{"compound": "A15 Ta3Au", "space_group": "Pm-3n", "method": "EAM (force field)", "remark": "without LO-TO splitting", "highest zone-center phonon [cm-1]": 196}
{"compound": "ZB GaAs", "system": "uniaxial [110] strain of +1%", "method": "GFN1-xTB (tight binding)", "remark": "without LO-TO splitting", "highest zone-center phonon [cm-1]": 213, "experimental value": "unstrained GaAs (F-43m): highest zone-centre phonon = 268.2 cm⁻¹ (far-infrared ellipsometry)"}